Simulation summary

crystal	symmetry	system	theory	remark	result	lab value
trigonal AlSiO3	P-31m	(10-10) slab, d_slab = 12.3 Å	r2SCAN+D4	-	VBM depth below vacuum 6.09 eV	-
trigonal ordered YCuGe0.5Sn0.5	P3m1	(11-20) slab, d_slab = 6.5 Å	DFT-LDA	-	mean density of states in a window of roughly ±0.2 eV centred on EF 0.632 states/eV per atom	-
orthorhombic Mg2ZnO3	Cmmm	(010) slab, d_slab = 19.1 Å	r2SCAN+rVV10	-	electron affinity χ 2.33 eV	-
monoclinic ordered CuGa2PSe0.5S1.5	C2	-	HSE	-	ΔEf -0.63 eV/atom	-
orthorhombic V2AuS4	Imm2	(110) slab, d_slab = 12.3 Å	GGA-PBEsol	-	calculated bandgap 0.00 eV	-
monoclinic Zr5AlSn2	C2/c	neutral antisite Zr on the Al sublattice, 32-atom supercell, referenced to the pure elements	PET-OMat-S (machine-learned potential)	-	E_f 1.95 eV	-
Ti4MoRh11	Ama2	far pair	HSE12s	-	mean density of states in a window of roughly ±0.4 eV centred on EF 0.621 states/eV per atom	-
tetragonal FeCuO	P4/nmm	two-dimensional crystal, 2 monolayers	rVV10	not the ground state	net magnetization 1.08 μB per atom	-
PbGe2Br6	C2/m	sheet, 1 layer	HSE	doubtful: it includes the strain energy of another functional's geometry	ΔEf -0.74 eV/atom	-
monoclinic ZnGePAs	Cc	-	r²SCAN	-	length of lattice vector a 7.870 Å; unit cell dimension b 7.863 Å; c-axis lattice parameter 6.719 Å	-
orthorhombic MnWO4	Cmcm	neutral W vacancy, calculated in a cell of 36 atoms	r2SCAN+rVV10	not the ground state	total spin magnetic moment of the cell 26 μ_B; highest spin magnetic moment among all atomic sites 4.252 μ_B	-
orthorhombic LaPt4Zn	Cmmm	Hg incorporated on the Zn sublattice, on 1 of 6 sublattice sites	GGA-PBEsol	-	mean density of states in a window of roughly ±0.4 eV centred on EF 0.429 states/eV per atom	-
orthorhombic ZrRh8Sb2	Immm	(001) slab, d_slab = 6.1 Å	HSE	-	mean density of states in a window of roughly ±0.2 eV centred on EF 0.759 states/eV per atom	-
orthorhombic SrCuO2	Cmmm	-	HSE	-	mean density of states in a window of roughly ±0.4 eV centred on EF 0.146 states/eV per atom	-
Ti3RhZn2	P4mm	Cd substituting for Zn (next to 1 Rh, 9 Ti and 4 Zn), 1 in 8	r²SCAN	-	substitutional energy 0.71 eV	-
half-Heusler ThRhSb	-	(110) slab, d_slab = 7.0 Å	HSE	-	calculated minimum vertical band gap 0.304 eV	-
monoclinic ordered ZnSe0.25Te0.75	Cm	-	BEEF-vdW	-	electron effective mass 0.08 mₑ	-
monoclinic Ta2WMo8	C2/m	(100) slab, d_slab = 15.5 Å	r²SCAN	-	surface energy 3.44 J/m^2	-
Ba2CaTeO6	Fm-3m	-	PET-OMAD-S+D3(BJ) (machine-learned potential)	-	mean atomic volume 14.7 Å3/atom	-
orthorhombic CuGeO3	Pmma	P substituting for O (3-fold site), 1 in 24	mBEEF	not the ground state	highest spin magnetic moment among all atomic sites 0.718 μ_B	-
tetragonal Nb3MoRu2	P4/mmm	neutral antisite Ru on the Nb sublattice (14-fold site), 24-atom supercell, referenced to the pure elements	GGA-PBEsol	-	E_f 1.10 eV	-
monoclinic IrRuO4	P21/c	-	GGA-PBEsol	-	mean density of states in a window of roughly ±0.4 eV centred on EF 0.557 states/eV per atom; mixing energy relative to RuO2 and IrO2 in the Pa-3 structure -10.95 meV/atom	-
tetragonal Rh3Si	I4/mcm	(101) slab, d_slab = 4.3 Å	r²SCAN	-	surface energy 2.12 J/m^2	-
tetragonal LaAgF4	P4/mmm	(101) slab, d_slab = 9.9 Å	r²SCAN	-	surface energy 0.43 J/m^2	-
monoclinic Na2HSI	P21/m	neutral Na vacancy (7-fold site), calculated in a cell of 40 atoms	r²SCAN	-	average outward displacement of the defect's nearest neighbors -0.028 Å; maximum host-atom displacement 0.547 Å	-
MgZn3S4	Cm	Hg substituting for Zn (site 1 of 3), 1 in 12	DFT-LDA	-	calculated widest gap in the density of states around EF 1.795 eV; calculated energy separation between the highest filled and lowest empty states 1.795 eV	Zn0.75Mg0.25S (alloy, P63mc): band gap 3.95 eV (film, 300 K, optical transmission)
trigonal Pt2AuTe3	P-3m1	-	PET-MAD-S 1.6 (machine-learned potential)	-	mean atomic volume 23.7 Å3/atom	-
orthorhombic Cu2HgSnS2Te2	Fmm2	In incorporated on the Hg sublattice, on 1 of 4 sublattice sites	r²SCAN	-	mean density of states in a window of roughly ±0.4 eV centred on EF 0.145 states/eV per atom	-
Pt8Ni	I4/mmm	-	optB88-vdW	-	mean density of states in a window of roughly ±0.2 eV centred on EF 1.651 states/eV per atom; spin polarization near the Fermi level -29.32 %; highest spin magnetic moment among all atomic sites 0.818 μ_B	-
tetragonal CaCu4Zn2	I4/mmm	(101) slab, d_slab = 11.7 Å	r²SCAN	-	calculated bandgap 0.00 eV	-
tetragonal CdSn3Se4	P4/mmm	(110) slab, d_slab = 14.7 Å	HSE	doubtful: it includes the strain energy of another functional's geometry	surface energy 0.15 J/m^2	-
hexagonal LuAgSn	P-62m	Au incorporated on the Ag sublattice, doped with 16.7% gold	HSE	-	mean density of states in a window of roughly ±0.4 eV centred on EF 0.124 states/eV per atom	-